{"formula": "LaAsS3", "sg": "P2_1/m, No. 11", "xc": "GGA-PBE", "mean electron mass [m_e]": 0.44}
{"formula": "AgCo2P2O8", "sg": "P2_1/c, No. 14", "xc": "PBE+U", "lattice constant a [Å]": 5.025, "lattice constant b [Å]": 9.849, "lattice constant c [Å]": 8.051, "β of the conventional cell [°]": 126.1}
{"formula": "Hg4CdSe5", "sg": "I-4m2, No. 119", "xc": "PET-OMAD-S (machine-learned potential)", "volume [Å³/atom]": 28.7}
{"formula": "SnZrSr2O6", "sg": "I4/m, No. 87", "case": "biaxial ε_∥ = -0.75%, (100) plane", "xc": "GGA-PBEsol", "energy relative to the unstrained cell [meV/atom]": 1.654, "mean in-plane stress, positive in tension [GPa]": -2.415}
{"formula": "NbTaRb2O6", "sg": "P4/mmm, No. 123", "xc": "GGA-PBEsol", "shear modulus (Hill average) [GPa]": 127.7, "Young's modulus (Hill average) [GPa]": 314.3, "elastic constant C11 [GPa]": 414.7, "elastic constant C12 [GPa]": 84.31, "elastic constant C13 [GPa]": 84.21}
{"formula": "fluorite silica", "xc": "PBE0@PBE", "calculated smallest direct gap [eV]": 4.353, "measured": "SiO2 (P42/mnm): optical gap = 8.75 eV (single crystal, 290 K, optical absorption threshold)"}
{"formula": "Ni2Ir3Ru", "sg": "P3m1, No. 156", "xc": "GGA-PBEsol", "lattice constant a [Å]": 2.684, "lattice constant c [Å]": 12.45, "density [g/cm³]": 17.00, "mean distance to the nearest neighbour [Å]": 2.547}
{"formula": "rock-salt lead sulfide", "xc": "GGA-PBE", "volume [Å³/atom]": 27.1, "measured": "volume = 26.15 Å³/atom (diffraction)"}